Simulation summary

Compound; Symmetry; System; Method; Remark; net magnetic moment μ [μB/atom]; measured
Fe5Co4Ni; P4/mmm; (110) surface, 7.9 Å film; DFT (PBEsol); -; 2.14; -
cubic Cr3Si(110) surface; Fm-3m, no. 225; film 8.0 angstroms in thickness; vdW-DF-cx; doubtful; 0.37; -
CoFe; C2/m; (100) surface, 8.5 Å film; PW91; -; 2.27; -
B2 FeRh; Pm-3m, no. 221; -; WC; -; 2.11; "saturation moment per atom = 1.85 μB (CsCl-type, polycrystal, 52.0 at.% Rh; high-temperature ferromagnetic phase, extrapolated to 0 K, magnetization)"
L10 CoPt(110) surface; -; film 3.8 angstroms in thickness; revPBE; -; 1.26; -
O'3-NaNiO2(100) surface; -; film 5.0 angstroms in thickness; vdW-DF-cx; -; 0.25; -
hexagonal VSi2(0001) surface; -; film 10.6 angstroms in thickness; DFT (PBEsol); -; 0.18; -
monoclinic RuCo5; P2/m, no. 10; -; r2SCAN meta-GGA; -; 1.70; -
MgFeF4; Cmmm; (010) surface, 3.4 Å film; DFT (PBEsol); -; 0.68; -
Ti2GaSi; -; (010) film, ~10 Å thick, indexed on the ordered crystal's axes, outermost Ga replaced by Cd; DFT (PBEsol); -; 0.18; -
orthorhombic Mn2RuPtP2; Pmn2_1, no. 31; -; r2SCAN meta-GGA; -; 1.07; -
tetragonal Fe2CoO3(001) surface; I4/mmm, no. 139; film 19.0 angstroms in thickness; DFT (PBEsol); doubtful; 1.83; -
monoclinic MnZnBr4; P2/m, no. 10; sheet, 2-layer stack; rev-vdW-DF2; -; 0.83; -
La2MnGa6; Fm-3m; -; DFT-LDA; -; 0.25; -
AgPdMn2As2; P-4m2; (001) surface, 19.5 Å film; DFT (PBE); not the ground state; 1.42; -
L10 FeNi; -; -; DFT (PBEsol); -; 1.57; Fe0.5Ni0.5 (alloy, Fm-3m): saturation moment per atom = 1.69 μB (experimental value quoted from Swartzendruber et al.)
cubic MnZn(110) surface; Pm-3m, no. 221; film 6.2 angstroms in thickness; DFT (PBEsol); -; 1.67; -
Fe2PBr; P4mm; sheet, 2 layers; DFT-LDA; -; 1.25; -
V2PAsS6; Cm; sheet, 2 layers; PBE+D3(BJ); -; 0.40; -
Co; -; (111) film, about 10 Å thick, with Ru for the outermost Co; DFT (PBE); -; 0.79; -
orthorhombic PtNi2; Immm, no. 71; -; r2SCAN meta-GGA; -; 0.67; -
rhombohedral ordered MnS0.5Te0.5; R3m, no. 160; -; DFT (PBEsol); -; 2.43; -
trigonal CoCu2; P-3m1, no. 164; -; DFT (PBEsol); -; 0.52; -
tetragonal CeAgSb2(100) surface; P4/nmm, no. 129; film 4.4 angstroms in thickness; r2SCAN meta-GGA; -; 0.26; -
CoRu; -; (001) film, about 12 Å thick, with Al for the outermost Ru; r2SCAN meta-GGA; -; 0.78; -
tetragonal FeNiTlS2(100) surface; I-4m2, no. 119; film 3.7 angstroms in thickness; DFT (PBE); not the ground state; 0.45; -
brucite-type H2FeO2; -; sheet, 2-layer stack; r2SCAN+rVV10; -; 0.80; -
cubic Fe; Fm-3m, no. 225; -; DFT (PBEsol); -; 0.00; Fe (cubic): saturation moment per atom = 2.23 μB
1T-CrTe2; P-3m1; sheet, 2 layers; HSE06 hybrid DFT; -; 0.89; -
rhombohedral MnFeP2Te6; R3, no. 146; sheet, 1-layer; DFT-LDA; doubtful; 0.25; -
tetragonal Fe2PCl; P4mm, no. 99; sheet, 4-layer stack; rev-vdW-DF2; -; 1.07; -
Fe3Sn; P63/mmc; (0001) surface, 8.5 Å film; DFT (PBEsol); -; 1.68; -